First-principles data

Formula  Space group  Case  observed  Method  Remark  Result
manganese titanate-II  -  -  MnTiO3 (R-3): volume 10.89 Å³/atom (diffraction)  PBEsol+U  not the ground state  cell volume per atom 11 A^3/atom
Y2InGaAl2N6  P1  -  -  LDA  doubtful: it includes the strain energy of another functional's geometry  ΔE_mix vs. Cm YGaAlN₃ and Cm YInAlN₃ -1.442 meV/atom
Mo3InTe3  P63/m  -  -  PET-OMAD-S (machine-learned potential)  without LO-TO splitting  highest-frequency Γ mode without LO–TO splitting 268 1/cm
Zr₃CN₂ (101̄0)  No. 164  8.5-Å-thick slab  -  PBEsol  -  surface formation energy 2.9 J/m²
ordered In₀.₅Al₀.₅N  No. 156  neutral Al-on-In antisite defect, 36-atom host supercell  In0.5Al0.5N (alloy, wurtzite, P63mc): optical gap 2.56 eV (film, sputtered on sapphire, degenerate n-type 10^20-10^21 cm-3, Burstein-Moss shifted)  r²SCAN  -  calculated maximum bandgap in the neighbourhood of the Fermi energy 1.559 eV; calculated gap between the highest occupied and lowest unoccupied levels 1.559 eV
ordered Cd₀.₅Zn₀.₅Se₀.₅Te₀.₅  No. 160  -  -  Stillinger-Weber (force field)  -  cell volume per atom 28 A^3/atom
BaMg₂Zn₂Si₃  No. 115  -  -  PBE+D3(BJ)  -  density of electronic states g(E) within roughly 0.4 eV on either side of the Fermi level 0.176 states/eV per atom
CuPt-ordered GaAlAs2  R3m  (11-20) surface, 4.0 Å film  -  PBEsol  -  average nearest-neighbour interatomic distance 2.405 Å; separation of the film's two opposite outermost atomic planes 2.513 Å; separation of the closest pair of atoms 2.404 Å
Ti₃NbCN₃ (112̄0)  No. 160  4.5-Å-thick slab  -  r²SCAN  -  density of electronic states g(E) within roughly 0.2 eV on either side of the Fermi level 0.460 states/eV per atom
rutile zinc fluoride (110)  -  13.6-Å-thick slab  bulk ZnF2 (P42/mnm): band gap 7.0 eV  TPSS  -  calculated bandgap 3.4 eV
ordered Ga₀.₅Al₁.₅BAs₃  No. 157  -  -  SevenNet-0 (machine-learned potential)  -  formation energy -0.2 eV per atom
orthorhombic Cu2GeSe3  Imm2  (100) surface, 6.0 Å film  -  PBEsol  -  density of electronic states g(E) within roughly 0.2 eV on either side of the Fermi level 0.478 states/eV per atom
InGaAlAs₃ (112̄0)  No. 156  4.2-Å-thick slab  -  HSE06  -  calculated bandgap 2.4 eV
GeSb2SeTe3  R3m  sheet, 1 layer  -  r2SCAN+rVV10  doubtful  ionization potential 4.6 eV
Ga₂AlP₃  No. 119  Ga-site Mg, x_Mg = 25%  -  PBE+D3(BJ)  -  calculated maximum bandgap in the neighbourhood of the Fermi energy 1.523 eV; calculated gap between the highest occupied and lowest unoccupied levels 0.000 eV
SnSiTe  No. 129  nanosheet, 2 layers thick  -  LDA (VWN)  -  density of electronic states g(E) within roughly 0.2 eV on either side of the Fermi level 0.479 states/eV per atom
ordered Ga₀.₂Al₀.₈As₀.₈P₀.₂  No. 82  -  -  PBE+D3(BJ)  -  direction-averaged hole mass mh (harmonic mean) 0.238 m₀
barium diselenide (010)  No. 15  9.6-Å-thick slab  -  LDA  -  electron affinity 3.5 eV
gold  No. 63  substitutional Ag atom, 6.25% Ag-doped, under +0.8% (112̄0) epitaxial strain  -  PBE  -  length of lattice vector a 2.892 Å; b-axis lattice constant 5.101 Å; unit-cell edge length c 4.912 Å; average distance from the impurity site to the 12 nearest atoms 2.944 Å; relative change in volume per atom 0.728 %
CoPt₂Ni₂ (010)  No. 44  3.6-Å-thick slab  -  r²SCAN  -  density of electronic states g(E) within roughly 0.2 eV on either side of the Fermi level 0.974 states/eV per atom; electron spin polarization in an energy window around EF -65.72 %; largest on-site spin moment 2.210 μ_B
tungsten diselenide  No. 194  neutral Se self-interstitial, (0001)-oriented, in-plane biaxial strain of -1.2%, supercell size 24 atoms  -  PBE+D3(BJ)  -  max. displacement of host atoms 0.326 Å
ordered In₀.₅Al₀.₅Sb (112̄0)  No. 156  6.7-Å-thick slab  -  HSE06@PBE  -  calculated lowest direct bandgap 1.523 eV
CaF2-type nickel disilicide  -  neutral vacant Ni site, 24-atom host supercell  -  optB88-vdW  -  density of electronic states g(E) within roughly 0.4 eV on either side of the Fermi level 0.278 states/eV per atom
lanthanum monoselenide  -  slab cut parallel to the (110) plane, ca. 8 Å thick  -  r2SCAN+SOC  -  work function Φ 2.4 eV